Simulation summary

| Formula | Symmetry | Case | Method | Volume [Å³ per atom] | experiment |
|---|---|---|---|---|---|
| TiMoC | I41md | - | DFT (PBEsol) | 12.6 | - |
| CSi₃ | Fmm2 | - | DFT (PBEsol) | 15.2 | - |
| zinc-blende GaAs | F-43m | at 4 GPa | DFT (PBEsol) | 21.6 | GaAs (F-43m) at ambient pressure: volume = 22.59 Å³/atom (diffraction) |
| cubic tantalum monocarbide | - | - | r2SCAN meta-GGA | 11.1 | volume = 11.04 Å³/atom (diffraction) |